{"compound": "rhombohedral Ru3WO8", "space_group": "R-3, #148", "method": "PBE", "density of states within about 0.4 eV of the Fermi level [states/eV per atom]": 0.624}
{"compound": "GeSe2 (germanium diselenide)", "system": "isolated sheet, in-plane ε_xx = ε_yy = +3.2%", "method": "LDA+SOC", "remark": "doubtful: the gap is so narrow that the bands may be crossed or inverted", "calculated smallest direct gap [eV]": 0.385}
{"compound": "hexagonal ordered CaS0.5Se0.5", "space_group": "P-6m2, #187", "method": "PBEsol", "density [g/cm³]": 2.723, "mean distance to the nearest neighbour [Å]": 2.807, "lattice constant a [Å]": 4.862, "lattice constant c [Å]": 5.695, "mean distance from the Ca site to its 4 nearest neighbours [Å]": 2.817}
{"compound": "monoclinic YSc2GaN4", "space_group": "C2/m, #12", "system": "-3.6% strain applied along the [001] axis", "method": "r2SCAN", "hole mass (harmonic mean over directions) [m_e]": 0.321}
{"compound": "tetragonal Ba3TiO5", "space_group": "I4/mcm, #140", "system": "pressure: 8 GPa", "method": "HSE06", "calculated band gap [eV]": 3.96}
{"compound": "tetragonal NiAuSi4", "space_group": "P4/mmm, #123", "system": "pressure: 6 GPa", "method": "PBE", "lattice constant a [Å]": 3.846, "lattice constant c [Å]": 6.180, "density [g/cm³]": 6.684, "mean distance to the nearest neighbour [Å]": 2.393}
{"compound": "stannite CZTS", "system": "+0.5% strain applied along the [001] axis", "method": "PBE", "energy relative to the unstrained cell [meV/atom]": 0.072, "uniaxial stress, positive in tension [GPa]": 0.249}
{"compound": "tetragonal ordered ZnS0.8Se0.2", "space_group": "I-4m2, #119", "system": "(001) in-plane biaxial strain of +1.2%", "method": "r2SCAN", "calculated band gap [eV]": 2.42}
{"compound": "trigonal MgS (magnesium sulfide)", "space_group": "P3m1, #156", "method": "PBE", "volume [Å³ per atom]": 23.1, "experimental value": "MgS (Fm-3m): volume = 17.61 Å³/atom (diffraction)"}
{"compound": "LuNbN2Br2", "system": "isolated sheet", "method": "PBE", "remark": "doubtful: it includes the strain energy of another functional's geometry", "formation energy [eV per atom]": -1.44}
{"compound": "orthorhombic YHf2Zr", "space_group": "Pmm2, #25", "system": "+1.2% strain applied along the [001] axis", "method": "PET-MAD-S 1.6 (machine-learned potential)", "remark": "without LO-TO splitting", "highest zone-center phonon [cm⁻¹]": 176}
{"compound": "orthorhombic NaCdHBr2", "space_group": "Pmmm, #47", "method": "WC", "electron effective mass [electron masses]": 0.37}
{"compound": "orthorhombic RhCo2Ni", "space_group": "Pmm2, #25", "method": "PBEsol", "density of states within about 0.2 eV of the Fermi level [states/eV per atom]": 1.001, "mean Fermi velocity [10⁵ m/s]": 2.744, "spin polarisation near the Fermi level [%]": -45.50, "largest spin moment on one atom [μB]": 1.933}
{"compound": "tetragonal Sr2ScNbO6", "space_group": "P4/mmm, #123", "method": "SevenNet-l3i5 (machine-learned potential)", "elastic constant C44 [GPa]": 56.82, "Poisson's ratio (Hill average)": 0.272, "longitudinal speed of sound in a polycrystal [km/s]": 7.130, "transverse speed of sound in a polycrystal [km/s]": 3.993, "elastic Debye temperature [K]": 551.7}
{"compound": "CuBe4As3", "space_group": "P-6m2", "method": "PBEsol", "volume [Å³ per atom]": 14.4}
{"compound": "trigonal NbW3S7Se", "space_group": "P3m1, #156", "method": "rev-vdW-DF2", "calculated band gap [eV]": 0.00}